{"formula": "Co4 Mn1 Ta1", "sg": "F-43m", "xc": "r²SCAN", "bulk elastic modulus [GPa]": 199}
{"formula": "C4O2S4", "sg": "P21/c", "xc": "r2SCAN+rVV10", "heat of formation [eV atom⁻¹]": -0.1}
{"formula": "Mn2Al3", "sg": "P4132", "case": "(110) surface", "xc": "r²SCAN", "work function [eV]": 4.2}
{"formula": "cubic perovskite yttrium monoaluminate", "sg": "Pm-3m", "xc": "HSE06", "calculated E_gap [eV]": 4.4}
{"formula": "Cd1 Cu1 Ga1 S3", "sg": "I-42d", "xc": "r2SCAN+rVV10", "shear modulus [GPa]": 27, "modulus of elasticity in tension [GPa]": 73}
{"formula": "B1 scandium monosulphide", "xc": "PBEsol", "net magnetization [μ_B/atom]": 0.0}
{"formula": "C1 Co3 Nb3", "sg": "Fd-3m", "case": "(100)-oriented surface", "xc": "r²SCAN", "surface energy [J/m2]": 2.8}
{"formula": "BaRh2Ge2", "sg": "P21/c", "xc": "r²SCAN", "heat of formation [eV atom⁻¹]": -0.8}
{"formula": "cubic BaSnO3", "sg": "Pm-3m", "xc": "AFQMC on the volume (with the RPA's size correction)", "B0 (AFQMC) [GPa]": 162.7, "AFQMC atomic volume [Å³/atom]": 13.91, "volume correction ΔV/V from AFQMC [%]": -0.4, "expt.": "bulk modulus = 176 GPa (cubic perovskite, powder, 300 K, high-pressure synchrotron x-ray diffraction), volume = 13.87 Å³/atom (diffraction)"}
{"formula": "Bi1 N1 Zn2", "sg": "Pnma", "case": "no spin", "xc": "r2SCAN+rVV10", "calculated E_gap [eV]": 0.0}
{"formula": "La12 Ni6 Zn1", "sg": "Im-3", "xc": "r²SCAN", "shear modulus [GPa]": 13, "modulus of elasticity in tension [GPa]": 35}
{"formula": "Al1 Co2 Fe2", "sg": "R-3m", "xc": "PBEsol+DMFT at 600 K with a fixed double counting, paramagnetic", "paramagnetic DMFT band gap [eV]": 0.0, "maximum DMFT instantaneous local moment √⟨m_z²⟩ [μB]": 2.53, "maximum persistent local magnetic moment along one axis in the paramagnetic state (DMFT) [μB]": 2.18}
{"formula": "AlGeTe", "sg": "R-3m", "xc": "AMSET (on r2SCAN's bands)", "electron mobility in the cell [cm²/(V s)]": 3343.4, "hole mobility in the cell [cm²/(V s)]": 383.4}
{"formula": "Ba4Cd3Sn", "sg": "R-3m", "xc": "r²SCAN", "volume per atom [Å³/atom]": 38}
{"formula": "Mo1 W3", "sg": "Fm-3m", "xc": "r²SCAN", "shear modulus [GPa]": 149, "modulus of elasticity in tension [GPa]": 386}
{"formula": "Hf2Ta2C3", "sg": "R-3m", "xc": "PBEsol", "volume per atom [Å³/atom]": 13}
{"formula": "Ba3Bi2O6", "sg": "I4/mmm", "xc": "r²SCAN", "heat of formation [eV atom⁻¹]": -2.2}
{"formula": "Be1 Cu2 S4 Sn1", "sg": "I-42m", "case": "(001)-oriented surface", "xc": "r²SCAN", "ionisation energy [eV]": 4.8}
{"formula": "NiCuAl", "sg": "Cmcm", "case": "(001) surface, no spin", "xc": "r²SCAN", "work function [eV]": 4.8}
{"formula": "Al5 Hf2 Ni3", "sg": "Cmc21", "xc": "r²SCAN", "bulk elastic modulus [GPa]": 142}
{"formula": "ZnBeO2", "sg": "I-42d", "case": "(110) surface", "xc": "r²SCAN", "surface energy [J/m2]": 1.3}
{"formula": "Ba2 Br1 P7", "sg": "P21/m", "xc": "r²SCAN", "bulk elastic modulus [GPa]": 31}
{"formula": "NiPdGe", "sg": "P4/nmm", "xc": "r2SCAN+DMFT at 600 K with a fixed double counting", "magnetic-ion share of the DMFT DOS at the gap edge where that share is smaller (0 if gapless or if a wide band sets the gap) [%]": 0.00}
{"formula": "Fe2 K1 S3", "sg": "Cmcm", "xc": "r²SCAN", "maximum atomic magnetic moment μ_max [μB]": 3.07, "magnetization [T]": 0.00}